First-principles data

formula	symmetry	system	method	remark	result	measured
β-Si3N4	P63/m	-	PBEsol	doubtful	formation energy -1.17 eV per atom	formation enthalpy = -828 kJ/mol, or -1.226 eV/atom (powder, 298.15 K, fluorine combustion calorimetry)
ordered Mg₀.₅Cd₀.₂₅Zn₀.₂₅O	Pm	strained +2.25% in shear between [001] and [010]	AM05	-	energy relative to the unstrained cell 0.616 meV/atom; shear stress 0.668 GPa	-
wurtzite AlN	P63mc	-2.4% biaxial strain in the (0001) plane, other dimensions held	LDA	-	calculated band gap 4.94 eV	unstrained AlN (2H, P63mc): band gap = 6.2 eV (direct)
hcp Y	P63/mmc	-1.5% uniaxial strain along [11-20]	PBEsol	-	lowest optical phonon at the zone centre (negative if imaginary) 87.45 cm⁻¹	-